Simulation summary

Crystal & Symmetry & Case & Theory & Remark & Result & experiment \\
\hline
CrRh3 & Pm-3m & substitutional vanadium on the chromium site, 1 out of 8 & DFT (PBEsol) & - & lattice constant a 3.742 Å; mean distance from the doped site to its 12 nearest neighbours 2.648 Å; change in volume per atom 0.189 % & - \\
GaSiSr & P-6m2 & - & DFT (r2SCAN) & - & lattice constant a 4.179 Å; lattice constant c 4.735 Å & - \\
SnTi3 & Pm-3m & substitutional zinc on the tin site, 1 out of 8 & DFT (r2SCAN) & - & lattice constant a 4.135 Å; mean distance from the doped site to its 12 nearest neighbours 2.873 Å; change in volume per atom -1.404 % & - \\
Ge3Y2Zn6 & P-62m & - & DFT (r2SCAN) & - & lattice constant a 7.526 Å; lattice constant c 3.990 Å; density 6.684 g/cm³; mean distance to the nearest neighbour 2.578 Å; shortest distance between two atoms 2.463 Å & - \\
Ge4Si5Sn3 & Pm & substitutional lead on the silicon site (site 3 of 5), 1 out of 10 & DFT (r2SCAN) & - & lattice constant a 7.189 Å; lattice constant b 4.146 Å; lattice constant c 10.15 Å; mean distance from the doped site to its 4 nearest neighbours 2.648 Å; change in volume per atom 3.182 % & - \\
Sb5Se8 & F-43m & substitutional sulfur on the selenium site (3-fold site), 1 out of 32 & DFT (r2SCAN) & doubtful: the cells may differ in a second way, such as a distortion that only some of them made, so their differences needn't come from the stated change & lattice constant a 11.83 Å; change in volume per atom 0.089 % & - \\
C40 CrSi2 & P6222 & Fe substituting for Si, 1 in 18 & DFT (r2SCAN) & - & lattice constant a 4.392 Å; lattice constant c 6.299 Å; mean distance from the doped site to its 10 nearest neighbours 2.504 Å; change in volume per atom 0.825 % & - \\
ordered Zr0.25Ti1.75C & Pm & - & DFT (r2SCAN) & - & lattice constant a 5.209 Å; lattice constant b 6.229 Å; lattice constant c 5.388 Å & - \\
Al4Co2CuRu & I4/mmm & - & DFT (r2SCAN) & - & lattice constant a 3.945 Å; lattice constant c 12.52 Å & - \\
ThOI2 & R3m & La substituting for Th, 1 in 7 & r²SCAN+D3(BJ) & - & lattice constant a 4.028 Å; lattice constant c 24.95 Å; mean distance from the doped site to its 3 nearest neighbours 2.460 Å; change in volume per atom 0.839 % & - \\
Ni3Pd5 & P4/mmm & - & DFT (PBEsol) & - & lattice constant a 2.694 Å; lattice constant c 14.46 Å & - \\
KNaPtTe2 & Cmc2_1 & substitutional antimony on the tellurium site (7-fold site), 1 out of 12 & DFT (r2SCAN) & - & lattice constant a 3.996 Å; lattice constant b 12.26 Å; lattice constant c 12.39 Å; mean distance from the doped site to its 2 nearest neighbours 2.605 Å; change in volume per atom 0.195 % & - \\
Cl2CoS2 & C2/m & substitutional selenium on the sulfur site (3-fold site), 1 out of 12 & DFT (r2SCAN) & - & lattice constant a 5.879 Å; lattice constant b 10.18 Å; lattice constant c 7.480 Å; mean distance from the doped site to its 3 nearest neighbours 2.282 Å; change in volume per atom 1.368 % & - \\
NaH4AsO5 & P21/m & N substituting for O (next to 1 As and 3 H), 5% N & DFT (PBEsol) & doubtful: the cells may differ in a second way, such as a distortion that only some of them made, so their differences needn't come from the stated change & lattice constant a 5.474 Å; lattice constant b 7.148 Å; lattice constant c 5.847 Å; mean distance from the doped site to its 4 nearest neighbours 1.465 Å; change in volume per atom 0.276 % & - \\
Ag2CuSbS4 & I-42m & I substituting for S, 1 in 16 & DFT (r2SCAN) & - & lattice constant a 5.466 Å; lattice constant c 12.25 Å; mean distance from the doped site to its 4 nearest neighbours 2.915 Å; change in volume per atom 2.188 % & - \\
BaS3Y2 & P-3m1 & substitutional scandium on the yttrium site, 1 out of 8 & DFT (r2SCAN) & - & lattice constant a 4.013 Å; lattice constant c 10.28 Å; mean distance from the doped site to its 6 nearest neighbours 2.709 Å; change in volume per atom -1.293 % & - \\
At3CsK2 & P-3m1 & - & hybrid DFT (HSE06) & - & lattice constant a 5.324 Å; lattice constant c 13.12 Å; density 4.335 g/cm³; mean distance to the nearest neighbour 3.734 Å; shortest distance between two atoms 3.692 Å & - \\
AuSbTl & Pna2_1 & substitutional indium on the thallium site (site 2 of 2), 1 out of 8 & DFT (r2SCAN) & - & lattice constant a 6.640 Å; lattice constant b 14.54 Å; lattice constant c 6.615 Å; mean distance from the doped site to its 4 nearest neighbours 2.907 Å; change in volume per atom -0.719 % & - \\
MoN4TiV2 & P3m1 & substitutional antimony on the molybdenum site, 1 out of 4 & DFT (r2SCAN) & - & lattice constant a 2.832 Å; lattice constant c 10.83 Å; mean distance from the doped site to its 6 nearest neighbours 2.283 Å; change in volume per atom 2.208 % & - \\
rock-salt ScN & Fm-3m & Ge substituting for Sc, 1 in 27 & DFT (r2SCAN) & - & lattice constant a 4.485 Å; mean distance from the doped site to its 6 nearest neighbours 2.153 Å; change in volume per atom -0.870 % & - \\
Pd6Sn2Te & P-62m & - & DFT (r2SCAN) & - & lattice constant a 7.454 Å; lattice constant c 3.244 Å & - \\
PdS3Si & C2/m & substitutional gold on the palladium site, 1 out of 6 & r²SCAN+rVV10 & - & lattice constant a 13.99 Å; lattice constant b 3.418 Å; lattice constant c 9.123 Å; mean distance from the doped site to its 4 nearest neighbours 2.448 Å; change in volume per atom 0.853 % & - \\
Ag3F12Sb & P-1 & - & DFT (PBEsol) & - & lattice constant a 5.452 Å; lattice constant b 5.708 Å; lattice constant c 7.978 Å & - \\
P2SrZn2 & P-3m1 & - & hybrid DFT (HSE06) & - & lattice constant a 4.101 Å; lattice constant c 7.111 Å; density 4.494 g/cm³; mean distance to the nearest neighbour 2.586 Å; shortest distance between two atoms 2.466 Å & a = 4.1 Å (powder, Guinier X-ray diffraction) \\
C15 Cr2Ti & - & substitutional copper on the chromium site, 1 out of 16 & DFT (r2SCAN) & - & lattice constant a 6.827 Å; mean distance from the doped site to its 6 nearest neighbours 2.460 Å; change in volume per atom 0.122 % & - \\
Ba2Nb5O9 & P4/mmm & Gd substituting for Ba, 1 in 4 & DFT (PBEsol) & - & lattice constant a 4.153 Å; lattice constant c 12.08 Å; change in volume per atom -0.677 % & - \\
AlFeLa2O6 & C2/m & substitutional nitrogen on the oxygen site (5-fold site), 16.7% N substitution & DFT (PBEsol) & - & lattice constant a 9.275 Å; lattice constant b 5.427 Å; lattice constant c 5.484 Å; mean distance from the doped site to its 2 nearest neighbours 1.882 Å; change in volume per atom -1.716 % & - \\
Hf3Pd2NiGaAl2 & - & (010) film, about 12 Å thick ({10-10} on the underlying hexagonal axes) & DFT (PBEsol) & - & lattice constant a 3.425 Å; lattice constant b 7.068 Å; mean distance to the nearest neighbour 2.588 Å; height between the outermost atoms 10.51 Å & - \\
ZrNbCu2Si4 & P4mm & - & DFT (r2SCAN) & - & lattice constant a 3.625 Å; lattice constant c 8.948 Å & - \\
Ag2Al3Sr & P6/mmm & substitutional gold on the silver site, 1 out of 12 & DFT (r2SCAN) & - & lattice constant a 5.629 Å; lattice constant c 4.405 Å; mean distance from the doped site to its 6 nearest neighbours 2.716 Å; change in volume per atom -0.171 % & - \\
Ag2GeIn2O6 & C2/m & - & DFT (r2SCAN) & - & lattice constant a 5.431 Å; lattice constant b 9.467 Å; lattice constant c 6.272 Å & - \\
Pb8Se5Te3 & R-3m & Li substituting for Pb (site 2 of 4), 4.17% Li & DFT (r2SCAN) & - & lattice constant a 4.423 Å; lattice constant c 87.62 Å; mean distance from the doped site to its 6 nearest neighbours 3.080 Å; change in volume per atom -1.346 % & - \\